First-principles data

crystal & space group & case & measured & functional & remark & result \\
\hline
HfAl₃C₃ & P6₃/mmc, #194 & - & - & r²SCAN & - & width of the clear window above the lowest plasmon 0.44 eV; width of the hyperbolic range of photon energy 1.37 eV; chroma C* 14; lightness L* 53; redness a* -3; yellowness b* -14 \\
K5Fe8S10 & I4/m & - & - & r²SCAN & - & shear modulus 22 GPa; Young's modulus 56 GPa \\
Ag₅InSn(201̄) surface & C2/c, #15 & - & - & r²SCAN & - & surface energy 0.77 J/m2 \\
CdZn₃Se₄ & C2, #5 & - & - & r2SCAN+rVV10 & - & density 5.45 g/cm³; energy above competing phases 5 meV/atom; cohesive energy 2.95 eV/atom \\
Cs₅KTi₂O₇ & P1̄, #2 & - & - & Boltzmann equation in r2SCAN & - & mean width of the phonons, as a share of their frequency, at 300 K by the Boltzmann equation in r2SCAN 8.37 % \\
La₃BiThSbHO₃ & Pmm2, #25 & temperature: 300 & - & Boltzmann equation in r2SCAN & - & mean lattice thermal conductivity at 300 K by the Boltzmann equation in r2SCAN 5.20 W/(m K); lattice thermal conductivity in its worst direction at 300 K by the Boltzmann equation in r2SCAN 2.49 W/(m K); ratio of the best direction's lattice thermal conductivity to the worst's at 300 K by the Boltzmann equation in r2SCAN 2.63; mean width of the phonons, as a share of their frequency, at 300 K by the Boltzmann equation in r2SCAN 1.30 %; share of the lattice thermal conductivity that is tunnelling between modes at 300 K by the Boltzmann equation in r2SCAN 2.00 % \\
NaSrCaGeN3 & C2/m & - & - & r2SCANh & - & volume 14.9 Å³/atom \\
WBO3 & P6322 & - & - & r2SCAN+U & - & volume 10.4 Å³/atom \\
YMgO2F & R3m & - & - & r²SCAN & - & formation energy -3.58 eV/atom \\
SrCu₂Si₂ & I4/mmm, #139 & - & - & r²SCAN & - & bulk modulus 92 GPa \\
ZrSn₂Se₄ & C2/m, #12 & - & - & r2SCAN+rVV10 & - & lattice thermal conductivity along a at 300 K by the Boltzmann equation in r2SCAN 0.82 W/(m K); lattice thermal conductivity along b at 300 K by the Boltzmann equation in r2SCAN 3.45 W/(m K); lattice thermal conductivity along c at 300 K by the Boltzmann equation in r2SCAN 0.68 W/(m K); free path beyond which half of the heat is carried at 300 K by the Boltzmann equation in r2SCAN 15.0 nm; mean lattice thermal conductivity with one isotope of each element at 300 K by the Boltzmann equation in r2SCAN 1.69 W/(m K); share of the heat-carrying phonons' scattering that is by four-phonon collisions at 300 K by the Boltzmann equation in r2SCAN 11.7 % \\
Mg₄HgCd₂ZnSb₁₆(100) surface & I222, #23 & - & - & r2SCAN+rVV10 & may be polar & surface energy 0.68 J/m2 \\
Ba₇LaSi₁₆ & P3̄m1, #164 & - & - & r2SCAN+rVV10, from the optical spectrum & - & plasma energy of the free electrons 3.20 eV \\
hafnium titanate & P2/c, #13 & - & - & r²SCAN & - & volume 11.1 Å³/atom \\
Sr6CaBi2F10 & I4/mmm & - & - & r2SCAN, for the best-conducting or the mean polarisation & - & energy of the lowest plasmon for the best-conducting or the mean polarisation 2.32 eV \\
Sc3Hf3Os4Ir2 & P-3m1 & - & - & r²SCAN & - & phonon-limited resistivity at 300 K 2.5 μΩ cm \\
Zr₂CoNiGeSb & I2₁2₁2₁, #24 & - & - & r2SCAN with the gap of HSE06, with independent particles & - & film's extinction coefficient k at 365 nm 3.09; film's refractive index n at 365 nm 3.78 \\
L10 CoNi & - & - & CoNi (alloy, Fm-3m): ordered moment 1.8 μB (for Co, neutron diffuse scattering); CoNi (Fm-3m): saturation moment per atom 1.2 μB (extrapolated to 0 K and infinite field, magnetic induction) & r²SCAN & - & largest atomic moment 2.00 μB; magnetisation 1.41 T; size of the spin polarisation at Fermi level 57 %; lead of parallel spins over the best other order 121 meV per magnetic atom \\
ZrIBr & R-3m & - & - & r2SCAN+rVV10 & - & density 5.94 g/cm³; cohesive energy 4.21 eV/atom \\
CdInTe₂ & R3̄m, #166 & - & - & r²SCAN & - & shear modulus 25 GPa; Young's modulus 65 GPa \\
SrSiTeO₆(21̄1̄2) surface & P312, #149 & - & - & r²SCAN & - & ionization energy 6.54 eV \\
Zr₂OsPtSb₂ & I4̄2d, #122 & - & - & r²SCAN & - & shear modulus 71 GPa; Young's modulus 185 GPa \\
Na₄Li₂Lu₄O₉ & P2₁/m, #11 & - & - & HSE & - & computed least direct gap 4.63 eV; density 6.33 g/cm³ \\
Gd2CoIrB4 & P21/m & temperature: 300 & - & Boltzmann equation in the hybrid HSE06 & - & mean width of the phonons, as a share of their frequency, at 300 K by the Boltzmann equation in HSE06 0.64 %; share of the lattice thermal conductivity that is tunnelling between modes at 300 K by the Boltzmann equation in HSE06 0.48 % \\